Calculated properties

ordered Cd₀.₂₅Hg₀.₂₅Zn₀.₅Se₀.₅S₀.₅ [Pm] by Stillinger-Weber (force field) => bulk elastic modulus 69 GPa
Au₄O₃S₃ [C2] by LDA => bulk elastic modulus 82 GPa
Nb6CdIn [Pm-3] by PBEsol => bulk elastic modulus 168 GPa
ordered AgMg₁.₅Zn₀.₅ [P6₃/mmc] by PBEsol => bulk elastic modulus 53 GPa
SrCaTi2O6 [Fm-3m] by PET-OMat-S+D3(BJ) (machine-learned potential) => bulk elastic modulus 178 GPa
ordered In₀.₂₅Ga₀.₂₅Al₀.₅Sb [I4̄2m] by LDA => bulk elastic modulus 54 GPa
Hf₅C₂N₃ [I4/mmm] by PET-MAD-S 1.6 (machine-learned potential) => bulk elastic modulus 222 GPa
SnSi₂Ge₃ [I4̄m2] by SevenNet-0 (machine-learned potential) => bulk elastic modulus 58 GPa
ordered Hf₀.₅Zr₀.₅N [P6̄m2] by PBE => bulk elastic modulus 254 GPa
Mg3ZnF8 [C2/m] by PBEsol => bulk elastic modulus 103 GPa
Al₈N₂As₄SbP [Fmm2] by MACE-MPA-0 (machine-learned potential) => bulk elastic modulus 91 GPa
ordered Mg₀.₅Zn₀.₅Ge₂O₅ [Amm2] by SevenNet-l3i5 (machine-learned potential) => bulk elastic modulus 162 GPa
Mo2Re [Fmmm] by vdW-DF-cx => bulk elastic modulus 315 GPa
Mn4Co3IrSi4 [Pm] by PET-OMat-S (machine-learned potential) => bulk elastic modulus 158 GPa
BiSbTe3 [P2/m] by SevenNet-0+D3(BJ) (machine-learned potential) => bulk elastic modulus 43 GPa
chalcopyrite ZnGeP2 [I-42d] by MACE-MPA-0 (machine-learned potential) => bulk elastic modulus 75 GPa [experiment: bulk modulus 79 GPa (energy-dispersive x-ray diffraction in a diamond anvil cell)]